Calculated properties

- Sn4Se3S (space group R-3m): r2SCAN+rVV10 elastic shear modulus 17 GPa, elastic modulus (E) 43 GPa
- Y2AgInTe4 (space group R3m): r2SCAN+rVV10 K0 40 GPa
- YTe (yttrium monotelluride) (space group Cmcm): r²SCAN mean atomic volume 29.0 Å^3/atom; vs expt.: YTe (Fm-3m): volume = 28.57 Å³/atom (diffraction)
- CaAuGa (space group Pnma): r2SCAN, for the best-conducting or the mean polarisation (remark: above a zero of ε1 at 1.95 eV that is too damped to count) energy of the first plasmon for the polarisation of highest conductivity or averaged over polarisations 12.42 eV
- LiNbIr6 (space group Fm-3m), (110) surface: r²SCAN vacuum work function 4.58 eV
- Pt2OS (space group P-4m2): r²SCAN D_calc 11.76 g/cm3, energy relative to the most stable decomposition products 41 meV per atom, energy of cohesion 4.82 eV/atom
- Sn5Te7 (space group C2/m): r2SCAN+rVV10 D_calc 6.34 g/cm3, energy relative to the most stable decomposition products 42 meV per atom, energy of cohesion 3.11 eV/atom, N(EF) 0.36 per eV per atom
- CaGe(BO3)2 (space group R-3): r²SCAN D_calc 3.82 g/cm3, energy relative to the most stable decomposition products 6 meV per atom, energy of cohesion 6.14 eV/atom